DFT results

| formula | space group | system | method | remark | result | experiment |
|---|---|---|---|---|---|---|
| V$_2$TaNbO$_8$ | C2/m | +3% biaxial strain in the (100) plane | DFT-LDA | doubtful | energy relative to the unstrained cell 14.72 meV/atom | - |
| anatase TiO2 | I41/amd | +1.2% uniaxial strain along [001] | PET-MAD-S 1.6 (machine-learned potential) | - | volume 11.4 Å³/atom | unstrained TiO2 (I41/amd): volume 11.36 Å³/atom (diffraction) |
| ZnGa$_2$S$_4$ | P$\bar{4}$2m | - | DFT (PBEsol) | without LO-TO splitting | highest zone-center phonon 344 cm-1 | - |
| SnSiO$_4$ | C2 | +1.5% biaxial strain in the (100) plane | DFT (PBE) | - | electron effective mass 0.63 m_e | - |
| CaH$_2$GeO$_4$ | I$\bar{4}$2d | at 6 GPa | DFT (PBEsol) | - | volume 9.6 Å³/atom | - |
| cubic perovskite AlBiO$_3$ | - | - | DFT (PBEsol) | - | volume 10.6 Å³/atom | - |
| CoPtAl2 | P3m1 | - | MACE-MPA-0 (machine-learned potential) | - | formation energy -0.29 eV/atom | - |
| Cr$_2$HF | P$\bar{4}$m2 | at 3 GPa | DFT (PBE) | not the ground state | lattice constant a 2.701 Å; lattice constant c 5.333 Å; density 5.294 g/cm³; mean distance to the nearest neighbour 1.796 Å; shortest distance from Cr to its first shell of neighbours 1.679 Å; longest distance from Cr to its first shell of neighbours 1.679 Å | - |
| SrMnIn$_2$ | P4/nmm | - | DFT (PBEsol) | - | density 5.644 g/cm³; mean distance to the nearest neighbour 2.945 Å; lattice constant a 4.332 Å; lattice constant c 11.67 Å; mean distance from the In site to its first shell of neighbours 3.148 Å | - |
| Na$_8$MnAs$_4$ | Fd$\bar{3}$m | - | DFT (PBE) | - | magnetic moment 0.00 μB/atom | - |
| B2 ScAl | - | +2.4% biaxial strain in the (001) plane, other dimensions held | r2SCAN meta-GGA | - | density of states within about 0.2 eV of the Fermi level 0.412 states/eV per atom; mean Fermi velocity 4.992 10⁵ m/s; energy relative to the unstrained cell 10.96 meV/atom; mean in-plane stress, positive in tension 3.656 GPa | - |
| rock salt YAs | Fm$\bar{3}$m | - | DFT (PBE) | - | density of states within about 0.2 eV of the Fermi level 0.113 states/eV per atom | - |
| GaAl$_7$ | Cmmm | - | DFT (PBEsol) | - | volume 16.4 Å³/atom | - |
| TiOF2 | P4/mmm | at 3 GPa | WC | - | calculated band gap 2.18 eV | TiOF2 (cubic, Pm-3m) at ambient pressure: band gap 2.97 eV (powder, UV-Vis diffuse reflectance) |
| MoFe$_2$Al | Fm$\bar{3}$m | - | revPBE | - | volume 12.7 Å³/atom | - |
| InNa$_3$Se$_2$ | Pmmm | at 2 GPa | DFT (PBE) | doubtful: the k-mesh, or the interpolation on it, may be too coarse | volume 29.4 Å³/atom | - |
| BaMnSO$_2$ | P4/mmm | - | r2SCAN meta-GGA | doubtful: the average over energy may be far from the value at the Fermi level itself, and can even change the other way | density of states within about 0.4 eV of the Fermi level 0.282 states/eV per atom | - |
| Ag$_5$CuSn$_2$ | Pm | - | DFT (PBEsol) | - | formation energy -0.02 eV/atom | - |
| HfZr$_2$N$_3$ | I4/mmm | - | PET-MAD-S 1.6 (machine-learned potential) | - | bulk modulus 214 GPa | - |
| ZnIn$_6$GeN$_8$ | P3m1 | - | mBJ | - | calculated smallest direct gap 0.552 eV | - |
| LiTiCo$_6$C$_2$ | P4/mmm | - | DFT (PBEsol) | - | density of states within about 0.2 eV of the Fermi level 0.639 states/eV per atom; spin polarisation near the Fermi level -45.98 %; largest spin moment on one atom 0.521 μB; shear modulus (Hill average) 108.0 GPa; Young's modulus (Hill average) 279.3 GPa; elastic constant C11 466.1 GPa | - |
| γ-TiH | P4$_2$/mmc | -1.2% biaxial strain in the (001) plane | DFT (PBEsol) | without LO-TO splitting | highest zone-center phonon 1483 cm-1 | - |
| Co$_2$FeCd | P4/mmm | - | MACE-MPA-0 (machine-learned potential) | - | shear modulus (Hill average) 68.35 GPa; Young's modulus (Hill average) 177.1 GPa; elastic constant C11 229.4 GPa; elastic constant C12 105.5 GPa; elastic constant C13 120.5 GPa; elastic constant C33 161.1 GPa | - |
| Rb$_2$SnF$_6$ | Fm$\bar{3}$m | - | r2SCAN+rVV10 | - | calculated band gap 6.44 eV | - |